Calculated properties

formula & space group & system & method & remark & result & experiment \\
\hline
Fe$_2$B & I4/mcm & at 3 GPa & LDA & - & electronic density of states near the Fermi level (within about 0.2 eV) 0.894 states/eV per atom; spin polarisation in the vicinity of the Fermi level -3.49 %; maximum local spin moment 1.528 μ_B & Fe2B (tetragonal CuAl2-type, I4/mcm) at ambient pressure: ordered moment 1.9 μB (for Fe) \\
h-WO$_3$ & P6/mmm & +1% biaxial strain in the (11-20) plane & DD-RSH-CAM & - & computed band gap 1.89 eV & WO3 (hexagonal, P6/mmm): optical gap 3.17 eV (nanostructure, hydrothermal nanosheet film grown with 20% ethanol, UV-Vis Tauc plot) \\
C$_{10}$H$_4$Cl$_5$NO$_2$S & P$\bar{1}$ & -3% uniaxial strain along [001], other dimensions held & BEEF-vdW & doubtful & hole effective mass (harmonic mean over directions) 4.595 mₑ & - \\
Hf$_4$ZrN$_4$ & I4/m & - & r2SCAN-L & - & computed band gap 0.00 eV & - \\
C$_4$H$_3$N$_3$ & Pc & at 6 GPa & r2SCAN+D3(BJ) & - & a 5.140 angstrom; length of lattice vector b 3.258 angstrom; unit cell dimension c 9.929 angstrom; mass per unit volume 1.867 g/cm³; mean nearest-neighbour (NN) spacing 1.136 angstrom; min. C–1NN distance 1.073 angstrom & C4H3N3 (Pc): a = 5.723, b = 3.696, c = 10.244 Å (158 K, on the paper's own axes) \\
Cs$_2$InI$_5$ & P4/mmm & - & PBEsol+D3(BJ) & doubtful: it includes the strain energy of another functional's geometry & E$_{form}$ -1.37 eV per atom & - \\
Ti10SeS7 & P1 & on the lattice of Pt10SeS7 & r2SCAN & - & electronic density of states near the Fermi level (within about 0.4 eV) 0.855 states/eV per atom & - \\
HfTiO$_4$ & Cmmm & on the lattice of HfGeO4 & r2SCAN & - & computed smallest direct gap 2.774 eV & - \\